| Compound | Space group | Case | Theory | Volume [Å³ per atom] | experiment |
|---|---|---|---|---|---|
| zircon-type lutetium orthovanadate | I4_1/amd | external pressure of 3 GPa | GGA-PBEsol | 12.5 | LuVO4 (I41/amd) at ambient pressure: volume 12.80 Å³/atom (298 K, diffraction) |
| NaNSiO | R3m | - | SCAN | 16.0 | - |
| fluorite-type lanthanum dihydride | - | biaxial ε_∥ = -0.5%, (001) plane | GGA-PBE | 15.0 | unstrained LaH2 (Fm-3m): volume 15.00 Å³/atom (diffraction) |
| cassiterite (tin dioxide) | - | biaxial ε_∥ = -1.5%, (001) plane | AM05 | 11.9 | unstrained SnO2 (P42/mnm): volume 11.91 Å³/atom (diffraction) |
| ZrV2C3 | I4/mmm | - | GGA-PBEsol | 10.2 | - |
| vacancy-ordered double perovskite Rb2ZrCl6 | Fm-3m | - | PET-OMAD-S (machine-learned potential) | 28.7 | volume 29.29 Å³/atom (diffraction) |
| ordered Hg0.5Cd0.5S | P3m1 | - | GGA-PBEsol | 25.1 | - |
| antimony monoiodide | P6_3/mmc | - | r²SCAN | 31.4 | - |
| orthorhombic silicon disulfide | Ibam | - | DFT-LDA | 22.5 | volume 24.65 Å³/atom (diffraction) |
| ordered InP0.75As0.25 | I-42m | - | DFT-LDA | 25.3 | - |
| matlockite-type SrFCl | P4/nmm | - | PET-OMAD-S (machine-learned potential) | 19.2 | volume 19.74 Å³/atom (diffraction) |
| nickeline (nickel arsenide) | P6_3/mmc | - | DFT-LDA | 13.6 | volume 14.07 Å³/atom (diffraction) |
| PtAg3 | Pmmm | - | DFT-LDA | 15.7 | - |
| 3C-gallium phosphide | - | external pressure of 8 GPa | GGA-PBEsol | 18.5 | GaP (F-43m) at ambient pressure: volume 20.24 Å³/atom (diffraction) |
| zincblende cadmium sulfide | F-43m | - | PBE+D4 | 25.2 | volume 24.81 Å³/atom (diffraction) |
| TaNbWC3 | I4mm | - | GGA-PBEsol | 10.7 | - |